DFT results

At the DFT (r2SCAN) level, monoclinic sodium trioxovanadate(V) [Cc, No. 9] shows a mean atomic volume of 11 Å³/atom. As measured, NaVO3 (Pnma) has a volume of 13.85 Å³/atom (diffraction).
At the hybrid DFT (HSE06) level, RbSr10SnSb9 [Iba2] shows a calculated VBM–CBM gap of 1.0 eV.
According to r2SCAN, at 0 K, by one route, orthorhombic ordered Cd0.5Zn0.5O [Pmn21, No. 31] has a spontaneous polarization P_s of 63.8 μC/cm2.
At the Boltzmann equation in PET-MAD, on a structure that the potential relaxed and DFT didn't level, Bi4MgSi3O13 [P63] (temperature: 300) shows a relative coherence contribution to the lattice thermal conductivity at 300 K (BTE, machine-learned potential) of 48.94 %, a Γ_4ph/Γ_total of heat-carrying modes (300 K, BTE, ML potential) of 13.0 %, a mean free path above which phonons carry half of the heat at 300 K (Boltzmann transport, machine-learned potential) of 10.0 nm, a κ_ph(300 K) along a from Boltzmann transport with a machine-learned force field of 1.08 W m⁻¹ K⁻¹, a lattice thermal conductivity κ_b at 300 K from BTE calculations with an ML potential of 1.08 W m⁻¹ K⁻¹ and a c-axis κ_lat at 300 K from Boltzmann transport with a machine-learned force field of 1.28 W m⁻¹ K⁻¹.
According to r2SCAN+DMFT at 600 K with a fixed double counting, paramagnetic, with an assumed rate for phonons, rhombohedral TiVFe4Si2 [R-3m, No. 166] (double counting: fixed, bands: r2scan, kelvin: 600) (remark: with mostly assumed scattering) has a DMFT resistivity at 600 K of 198 μΩ cm.
According to DFT (r2SCAN), rhombohedral Sc5C2S3 [R-3m, No. 166] has a net magnetic moment μ of 0.0 μB per atom.
At the hybrid DFT (HSE06) level, Li2Tl12TiNb6O24 [C2/m] shows a net magnetic moment μ of 0.0 μB per atom.
At the Boltzmann equation in r2SCAN level, CuNb3O8 [P1] (temperature: 300) shows an average lattice thermal conductivity at 300 K from the Boltzmann transport equation with r2SCAN of 4.33 W m⁻¹ K⁻¹, a lattice thermal conductivity along the least conductive direction at 300 K (BTE, r2SCAN) of 1.57 W m⁻¹ K⁻¹, an anisotropy factor κ_lat(max)/κ_lat(min) at T = 300 K from the BTE with the r2SCAN meta-GGA of 3.85, a r2SCAN BTE mode-averaged phonon linewidth normalized by frequency at 300 K of 3.34 % and a fractional contribution of intermode tunnelling to κ_ph at T = 300 K from the phonon Boltzmann equation in r2SCAN of 19.17 %.